DFT results

We ran r2SCAN on MgMo<sub>3</sub>S<sub>4</sub> (space group P1) and found that its mean atomic volume is 18.1 Å^3/atom.
We ran r²SCAN+rVV10 on AgPO3 (space group P21/c) and found that its mean atomic volume is 12.8 Å^3/atom. In the lab, it shows a volume of 13.24 Å³/atom (293 K, diffraction).
We ran r2SCAN on A15 Nb<sub>3</sub>Ga and found that its mean atomic volume is 17.2 Å^3/atom. In the lab, it shows a volume of 17.21 Å³/atom (diffraction).
We ran r2SCAN on Li<sub>2</sub>Pt<sub>2</sub>ZnGe<sub>2</sub> (space group Pmm2) and found that its mean atomic volume is 15.2 Å^3/atom.
We ran r2SCAN on Zn(ClO<sub>2</sub>)<sub>2</sub> (space group P-1) and found that its mean atomic volume is 14.1 Å^3/atom.
When TlScO2 (space group P63/mmc) is calculated with r2SCAN, the mean atomic volume is 14.6 Å^3/atom.
We ran r2SCAN on CaNiGe (space group Pnma) and found that its mean atomic volume is 17.8 Å^3/atom.
We ran r2SCAN on Sc2UO5F2 (space group P4/mmm) and found that its mean atomic volume is 15.8 Å^3/atom.